DFT results

When AgAuO [Cmme] (+2.4% axial strain along [100] at fixed cross-section) is calculated with PBE0@PBE, the calculated minimum vertical band gap is 2.440 eV.
As measured, TiO2 (phase not stated) has a Poisson's ratio of 0.28 (polycrystal, 298 K), a transverse speed of sound of 5.15 km/s (isotropic average) and a Debye temperature of 760 K (limit as T approaches 0 K). As measured, TiO2 (rutile, P42/mnm) has a longitudinal speed of sound of 9.21 km/s (isotropic polycrystalline average). We ran rigid-ion Morse (force field) on TiO₂ [P3₂21] and found that its C44 is 11.67 GPa, its Voigt-Reuss-Hill Poisson ratio ν_VRH is 0.407, its polycrystalline longitudinal sound velocity is 7.031 km s⁻¹, its shear sound speed (polycrystalline) is 2.780 km s⁻¹ and its Debye characteristic temperature from elastic data is 350.3 K.
When BaVS₃ [P6₃/mmc] is calculated with DFT (LDA), the DOS within ~0.2 eV of EF is 0.733 states/eV per atom, the spin polarization ratio near the Fermi energy is 80.31 % and the largest atomic spin magnetic moment is 0.586 Bohr magnetons.
When ZrSi3 [I4/mmm] is calculated with DFT-PBE, the lowest zone-centre optic mode frequency (negative when imaginary) is 83.59 cm^-1.
We ran DFT-PBEsol on Sn₂GeC [P4̄m2] ((001) in-plane biaxial strain of +2%, no out-of-plane cell relaxation) and found that its DOS within ~0.2 eV of EF is 0.168 states/eV per atom, its mean carrier speed at the Fermi energy is 3.636 10⁵ m/s, its E_strain is 8.486 meV atom⁻¹ and its average in-plane stress (tensile positive) is 3.165 GPa.
We ran DFT-PBEsol on Hf₂Au₃Ga₃ [Amm2] (-2.4% axial strain along [001] at fixed cross-section) and found that its average nearest-neighbor distance is 2.797 angstrom, its shortest Ga nearest-neighbour distance is 2.785 angstrom and its distance from Ga to its farthest first-shell neighbor is 3.152 angstrom.
We ran r²SCAN+D3(BJ) on SiWO4 [Cmmm] and found that its formation energy is -2.42 eV per atom.
We ran MACE-MPA-0 (machine-learned potential) on Co₂RuCu [P6̄m2] and found that its formation energy is 0.20 eV per atom.
We ran PBE+D3(BJ) on Mo2Se3Te [P3m1] (-1% biaxial strain in the (0001) plane) and found that its atomic volume is 20.4 Å³/atom.
When MnFeAl₂ [P4/mmm] is calculated with PET-OMat-S (machine-learned potential), the atomic volume is 12.3 Å³/atom.
When TlCu2TaS4 [Ama2] (+1.2% biaxial strain in the (001) plane) is calculated with DFT-PBEsol, the E_strain is 0.464 meV atom⁻¹ and the average in-plane stress (tensile positive) is 0.409 GPa.
We ran rev-vdW-DF2 on SbI3 [P63] and found that its lowest zone-centre optic mode frequency (negative when imaginary) is 36.36 cm^-1.
When β-Ge₃N₄ [P6₃/m] ((0001) in-plane biaxial strain of +2.4%, no out-of-plane cell relaxation) is calculated with DFT-PBEsol, the average in-plane stress (tensile positive) is 10.03 GPa.
We ran DFT-PBE on Hf₃NbN₄ [C2/m] (-1.2% isotropic strain within the (010) plane) and found that its atomic volume is 11.4 Å³/atom.
We ran RPBE+D3 on a free-standing 2D crystal of ZnSnBr₆ and found that its ionization potential is 7.06 eV.
When a free-standing 2D crystal of ordered Sn₀.₅Ge₀.₅Bi₂Te₄ is calculated with DFT-HSE06, the electron affinity is 4.18 eV.
When MgHfB₄ [Pmmm] is calculated with SevenNet-0 (machine-learned potential) (remark: without LO-TO splitting), the highest-frequency Γ mode without LO–TO splitting is 725 cm^-1.
In experiments on GaP (F-43m) at ambient pressure, the bulk modulus is 88 GPa (293 K). We ran GFN1-xTB (tight binding) on zinc-blende GaP (at a pressure of 4 GPa) and found that its bulk modulus B0 is 88 GPa.
Experimentally, unstrained PbS (Fm-3m) has a volume of 25.91 Å³/atom (150 K, diffraction). We ran optB86b-vdW on galena (PbS) [Fm3̄m] (+1.5% isotropic strain within the (001) plane) and found that its atomic volume is 27.1 Å³/atom.
We ran PET-OMat-S (machine-learned potential) on ceria (CeO2) [Fm-3m] (+1.5% shear strain between [110] and [001]) and found that its E_strain is 0.491 meV atom⁻¹ and its shear component of the stress tensor is 0.754 GPa.
We ran revPBE+D3(BJ) on PbSnPAs [R3m] (remark: without LO-TO splitting) and found that its highest-frequency Γ mode without LO–TO splitting is 365 cm^-1.
We ran DFT-PBE on Sn2GeSeTe2 [P-3m1] (-1% biaxial strain in the (10-10) plane) and found that its atomic volume is 28.7 Å³/atom.
When MnSnSe₃ [R3] (ferromagnetic) is calculated with DFT-PBEsol, the total magnetic moment per atom is 0.70 μB per atom.
When K₂LiMnF₆ [Fm3̄m] is calculated with DFT-PBEsol, the crystallographic density Dx is 3.336 g/cc, the average nearest-neighbor distance is 2.121 angstrom, the cell length a is 7.968 angstrom and the average Li-site bond length (6 nearest neighbors) is 2.053 angstrom.
We ran HSE06@PBE on ZrSn₃S₈ [R3̄m] and found that its calculated minimum vertical band gap is 1.596 eV.
We ran Tersoff (force field) on ordered Si₀.₅Ge₀.₅ [Imm2] (+1% isotropic strain within the (001) plane) and found that its E_strain is 2.402 meV atom⁻¹ and its average in-plane stress (tensile positive) is 1.793 GPa.
When Hf3Co2Si3 [Cmcm] (+1% biaxial strain in the (001) plane) is calculated with DFT-PBE, the distance from Si to its farthest first-shell neighbor is 3.041 angstrom and the out-of-plane strain normal to (001) is -0.594 %.
When ordered AlP₀.₅As₀.₅ [Cm] is calculated with HSE06@PBE, the calculated energy band gap is 2.14 eV.
When a free-standing 2D crystal of WS₂ (ε_biax = +1.5% in plane) is calculated with revPBE (remark: without LO-TO splitting), the highest-frequency Γ mode without LO–TO splitting is 411 cm^-1.
We ran DFT-PBE on YBi₂ [Cmce] and found that its DOS within ~0.4 eV of EF is 0.399 states/eV per atom.
We ran DFT (LDA) on a free-standing 2D crystal of FeCoSeTe (remark: doubtful) and found that its DOS within ~0.2 eV of EF is 0.516 states/eV per atom.
We ran DFT-PBEsol on Ti₂Co₂NiSi₄ [P3m1] and found that its cell length a is 3.743 angstrom, its unit-cell edge length c is 10.14 angstrom, its crystallographic density Dx is 5.191 g/cc, its average nearest-neighbor distance is 2.336 angstrom, its shortest Ni nearest-neighbour distance is 2.326 angstrom and its distance from Ni to its farthest first-shell neighbor is 2.496 angstrom.